NbRb2F6 (P-3m1)
functional: r²SCAN
remark: without LO-TO splitting
top zone-centre optical mode: 588 cm⁻¹

GdNaSe2 (R-3m)
functional: r2SCAN+rVV10
remark: without LO-TO splitting
top zone-centre optical mode: 189 cm⁻¹

BaInCr2O8 (P-3)
functional: r2SCAN+U
remark: has imaginary modes; without LO-TO splitting
top zone-centre optical mode: 951 cm⁻¹

AgGeBO4 (I-4)
functional: r²SCAN
remark: without LO-TO splitting
top zone-centre optical mode: 960 cm⁻¹

aragonite-type lead carbonate
functional: r²SCAN
remark: without LO-TO splitting
top zone-centre optical mode: 1494 cm⁻¹
experimental value: highest zone-centre phonon = 1477 cm⁻¹ (298 K, Raman spectroscopy)

SnTe2 (tin ditelluride) (Pbca)
functional: r2SCAN+rVV10
remark: has imaginary modes; without LO-TO splitting
top zone-centre optical mode: 166 cm⁻¹

NiLaTeO6 (C2)
functional: r2SCAN+U
remark: without LO-TO splitting
top zone-centre optical mode: 722 cm⁻¹

ordered Ba0.5Sr0.5CO3 (C2/c)
functional: r²SCAN
remark: without LO-TO splitting
top zone-centre optical mode: 1475 cm⁻¹

Mn2RhS6 (C2/m)
functional: r2SCAN+rVV10
remark: has imaginary modes; without LO-TO splitting
top zone-centre optical mode: 361 cm⁻¹

CuNa2SbS3 (P21/c)
functional: r²SCAN
remark: without LO-TO splitting
top zone-centre optical mode: 357 cm⁻¹

chrysoberyl-type beryllium chromite
functional: r2SCAN+U
remark: without LO-TO splitting
top zone-centre optical mode: 911 cm⁻¹

Ba2ZnSbAs (P21/m)
functional: r2SCAN+rVV10
remark: without LO-TO splitting
top zone-centre optical mode: 257 cm⁻¹

KPrS2O8 (P-1)
functional: r²SCAN
remark: without LO-TO splitting
top zone-centre optical mode: 1227 cm⁻¹

MgCu2O4 (I41/a)
functional: r²SCAN
remark: without LO-TO splitting
top zone-centre optical mode: 707 cm⁻¹

C6H10N4O8S2Zn (P-1)
functional: r2SCAN+rVV10
remark: without LO-TO splitting
top zone-centre optical mode: 3632 cm⁻¹

TiW3 (Fm-3m)
functional: r²SCAN
remark: without LO-TO splitting
top zone-centre optical mode: 296 cm⁻¹